Calculated properties

| Formula | Space group | measured | Theory | V/N [Å3/atom] |
|---|---|---|---|---|
| rhombohedral perovskite LaNiO3 | - | volume 11.30 Å³/atom (diffraction) | r2SCAN+U | 11.4 |
| Ta4FeGe3 | I4/mcm, tetragonal | - | DFT-r2SCAN | 15.7 |
| Cu2Mn3V(PO4)6 | P1, triclinic | - | r2SCAN+U | 11.8 |
| BaAg2ThBr8 | P-1, triclinic | - | r2SCAN+rVV10 | 33.5 |